1. γ-phosphorus(V) nitride, -3.6% biaxial strain in the (001) plane: rSCAN volume 8.7 Å^3/atom [expt.: unstrained P3N5 (Imm2): volume = 9.25 Å³/atom (diffraction)]
2. AuTe2I in Pmma, no. 51, -3% biaxial strain in the (001) plane: PBE+D3 (remark: doubtful) D(E) averaged from about 0.2 eV below to about 0.2 eV above EF 0.125 states/eV per atom
3. V3MoO6 in R3, no. 146: PBEsol highest spin moment of any atom 1.224 μ_B
4. molybdenum(IV) selenide, two-dimensional crystal: PBE+rVV10L (remark: doubtful: it includes the strain energy of another functional's geometry) enthalpy of formation -0.50 eV/atom
5. GdAg3Si2 in P6/mmm: PBEsol (remark: doubtful) D(E) averaged from about 0.2 eV below to about 0.2 eV above EF 0.529 states/eV per atom, spin polarization near the Fermi level -32.62 %
6. HfTiNi2Si4 in Pm, no. 6, -2% uniaxial strain along [100]: MACE-MPA-0 (machine-learned potential) E_strain 2.686 meV/atom, stress along the uniaxial loading direction (positive for tension) -2.966 GPa
7. In2Al3As4Sb in R3m, no. 160: PBEsol+D3 harmonic mean of the directional hole effective masses 0.153 m_0
8. GaInO3 in R3c, no. 161, +3% biaxial strain in the (0001) plane, other dimensions held: PBE electron effective mass m* 0.13 m_0
9. TiTaNbN3 in Imm2, no. 44, +1.2% biaxial strain in the (010) plane: SevenNet-0 (machine-learned potential) volume 10.7 Å^3/atom
10. CaYSbS in P4/mmm: rev-vdW-DF2 bulk elastic modulus 59 GPa
11. Ti2CoCu in P4/mmm, +6.75% shear strain between [100] and [001]: BLYP D(E) averaged from about 0.2 eV below to about 0.2 eV above EF 1.280 states/eV per atom
12. Ge3Si5C4 in Pm, +1.6% biaxial strain in the (100) plane: r2SCAN longest center-to-vertex distance in the Si coordination polyhedron 2.483 Å, perpendicular strain ε⊥ along the (100) normal -1.352 %